Q: What does HISS give for indium gallium aluminum antimonide (InGaAl₄Sb₆) (space group #6)?
A: The calculated largest gap near E_F is 1.622 eV and the calculated electronic gap between occupied and empty levels is 1.622 eV.

Q: What does r2SCAN+D3(BJ) give for the (010) surface of SrHOI (space group Pnma) (8.4 Å film)?
A: The IP is 5.5 eV.

Task: estimate the MACE-MPA-0 (machine-learned potential) result for dichromium boride (space group #140).
Answer: average volume per atom 9 Å³ per atom
When Cr2B (I4/mcm) is measured, the volume is 9.67 Å³/atom (diffraction).

Q: What does QSGW give for tetragonal perovskite strontium hafnate?
A: The calculated energy band gap is 7.2 eV.
When SrHfO3 (cubic perovskite, Pm-3m) is measured, the band gap is 6.1 eV.

Q: What does DFT (r2SCAN) give for CsZnCd₃PAs₂ (space group #69)?
A: The CBM effective mass is 0.22 m_e.

Q: What does WC give for the (110) surface of Sc2IrPt (space group P4/mmm) (6.8 Å film) (remark: doubtful)?
A: The average DOS within approximately ±0.2 eV of the Fermi level is 0.626 states/eV per atom.

Q: What does rev-vdW-DF2 give for chalcopyrite zinc tin arsenide?
A: The calculated electronic gap between occupied and empty levels is 0.000 eV.

Q: What does DFT-PBEsol give for a neutral Frᵢ center in francium gold chloride (Fr₄AuCl₃) (space group #65) (32 atoms per supercell, pure elements as reference)?
A: The defect formation energy is 1.4 eV.

Task: estimate the optPBE-vdW result for the Au-Sn compound AuSn₃ (space group #5).
Answer: average DOS within approximately ±0.4 eV of the Fermi level 0.452 states/eV per atom

Task: estimate the MS-PBEl result for a (110)-oriented surface of Hf-Ta-Mo compound HfTa₅Mo₄ (space group #123) (9.1 Å slab).
Answer: average DOS within approximately ±0.2 eV of the Fermi level 0.801 states/eV per atom

Task: estimate the B3LYP result for a neutral Oᵢ center in francium sodium iron chloride (Fr₂NaFeCl₆) (space group #225) (cell size N_atoms = 30).
Answer: calculated largest gap near E_F 2.865 eV, calculated electronic gap between occupied and empty levels 2.865 eV, total spin moment m_s of the cell 17 μB and largest local magnetic moment (spin contribution) 4.114 μB

Task: estimate the hybrid DFT (HSE06) result for a neutral V_S center (next to 4 Cd) in MgCd₅S₂Se₄ (space group #146) (cell size N_atoms = 24).
Answer: calculated largest gap near E_F 2.134 eV and calculated electronic gap between occupied and empty levels 2.134 eV

Q: What does BEEF-vdW give for a neutral V_Se center (site 1 of 4) in ordered Cd₀.₇₅Hg₀.₂₅Se (space group #6) (32 atoms per supercell, pure elements as reference) (remark: doubtful: it includes the strain energy of another functional's geometry)?
A: The defect formation energy is 1.2 eV.

Q: What does DFT (r2SCAN) give for AuCu3-type YbPd₃ (remark: doubtful)?
A: The average volume per atom is 17 Å³ per atom.
When YbPd3 (Pm-3m) is measured, the volume is 16.48 Å³/atom (diffraction).

Task: estimate the rVV10 result for vanadium tantalum molybdenum sulfide (V₂TaMoS₈) (space group #25).
Answer: average DOS within approximately ±0.4 eV of the Fermi level 0.463 states/eV per atom, spin polarization ratio near the Fermi energy -18.51 % and largest local magnetic moment (spin contribution) 0.857 μB

Q: What does DFT-PBEsol give for a (110)-oriented surface of titanium niobium silicide (TiNbSi₄) (space group #22) (6.2 Å slab)?
A: The average nearest-neighbor distance is 2.444 Å, the slab thickness between the outermost nuclei is 5.566 Å and the shortest nearest-neighbor distance is 2.378 Å.